PET-MAD-S 1.6 (machine-learned potential) predicts that cubic Al1 Br6 La1 (space group #225) has an atomic volume of 39.8 Å^3/atom.
PET-OMat-S (machine-learned potential) predicts that hexagonal Al3 Mg3 Rh1 Si2 (space group #189) has an atomic volume of 17.2 Å^3/atom.
DFT (LDA) predicts that tetragonal Ga2 Se1 Si1 (space group #122) has an atomic volume of 22.4 Å^3/atom.
PET-MAD-S 1.6+D3(BJ) (machine-learned potential) predicts that triclinic Br5 N2 P1 (space group #1) has an atomic volume of 32.6 Å^3/atom.
DFT (r2SCAN) predicts that hexagonal In1 La1 O3 (space group #194) (-2% [11-20] uniaxial strain) has an atomic volume of 15.6 Å^3/atom. As measured, unstrained In1 La1 O3 (Pnma) has a volume of 13.97 Å³/atom (295 K, diffraction).
PET-OMat-S (machine-learned potential) predicts that CaTiNbIr2 (space group I-4m2) has an atomic volume of 20.3 Å^3/atom.
PBEsol+D3(BJ) predicts that trigonal Cd2 Pb1 S1 Te2 (space group #156) has an atomic volume of 32.8 Å^3/atom.
DFT (LDA) predicts that monoclinic S1 Se3 Si2 (space group #5) has an atomic volume of 23.5 Å^3/atom.
PET-OMAD-S (machine-learned potential) gives hexagonal Si1 Sn1 (space group #187) (P = 1 GPa) an atomic volume of 26.4 Å^3/atom.
DFT (r2SCAN) predicts that cubic Ag2 In1 Sr1 (space group #216) has an atomic volume of 24.1 Å^3/atom.
HISS predicts that rhombohedral Cd1 Pb2 S5 Sn2 (space group #166) has an atomic volume of 24.3 Å^3/atom.
PET-MAD-S 1.6 (machine-learned potential) gives orthorhombic Lu1 Pb1 (space group #63) an atomic volume of 27.2 Å^3/atom.
DFT (PBEsol) gives cubic Mg1 Ta1 Zn2 (space group #225) an atomic volume of 15.9 Å^3/atom.
MACE-MPA-0 (machine-learned potential) predicts that orthorhombic C1 Hf1 Ti2 (space group #65) has an atomic volume of 15.5 Å^3/atom.
r²SCAN+D3(BJ)-ATM gives orthorhombic O4 Si1 Sr2 (space group #70) an atomic volume of 15.0 Å^3/atom.
HSE06+D3(BJ) gives monoclinic Hg1 N1 O2 (space group #14) (P = 3 GPa) an atomic volume of 14.3 Å^3/atom.
DFT (PBEsol) gives rhombohedral Cd4 Hg1 S1 Te4 (space group #160) an atomic volume of 32.2 Å^3/atom.
DFT (r2SCAN) gives tetragonal Ag1 Ga1 Se4 Si1 (space group #82) an atomic volume of 25.5 Å^3/atom.
vdW-DF3-opt1 gives Hf3S4Se2 (space group P31m) an atomic volume of 22.7 Å^3/atom.
hybrid DFT (HSE06) predicts that CaReF6 (space group R-3) (-2% biaxial strain in the (11-20) plane) has an atomic volume of 17.8 Å^3/atom.
DFT (PBEsol) predicts that zinc-blende ZnSe (space group F-43m) (at 0.5 GPa) has an atomic volume of 22.2 Å^3/atom. When ZnSe (F-43m) at ambient pressure is measured, the volume is 22.55 Å³/atom (diffraction).
TM gives orthorhombic AgCNS (space group Pnnm) (-1% biaxial strain in the (001) plane) (remark: doubtful: it relaxed to a cell whose proportions differ from the given one's by over 8%) an atomic volume of 18.2 Å^3/atom. Experiment gives unstrained AgCNS (Pnnm) a volume of 20.16 Å³/atom (diffraction).
DFT (PBEsol) gives hexagonal N2 Zn3 (space group #194) an atomic volume of 11.5 Å^3/atom.
BEEF-vdW predicts that orthorhombic C3 N1 Ru2 Ti2 (space group #65) has an atomic volume of 10.3 Å^3/atom.
DFT (r2SCAN) gives rhombohedral Co1 I6 Na2 Sn1 (space group #146) (remark: doubtful) an atomic volume of 36.3 Å^3/atom.
DFT (PBEsol) gives orthorhombic Al2 Ru1 W1 (space group #40) an atomic volume of 14.4 Å^3/atom.
DFT (r2SCAN) gives orthorhombic Cd1 Pd2 Pt2 (space group #71) an atomic volume of 15.8 Å^3/atom.
hybrid DFT (HSE06) gives tetragonal Cd1 Mg1 S2 (space group #123) an atomic volume of 19.1 Å^3/atom.
r²SCAN+D3(BJ) gives β-As2Te3 (-4.5% [0001] uniaxial strain) an atomic volume of 27.3 Å^3/atom. In experiments on unstrained As2Te3 (C2/m), the volume is 28.47 Å³/atom (diffraction).
DFT (r2SCAN) gives tetragonal Hf1 Ru3 Ti2 (space group #123) an atomic volume of 15.2 Å^3/atom.
DFT (r2SCAN) predicts that orthorhombic Ni1 Sn3 Sr1 (space group #42) has an atomic volume of 24.5 Å^3/atom. Measurements on Ni1 Sn3 Sr1 (I4mm) find a volume of 24.44 Å³/atom (diffraction).
AM05 predicts that V2WMoSi4 (space group Pmm2) has an atomic volume of 13.6 Å^3/atom.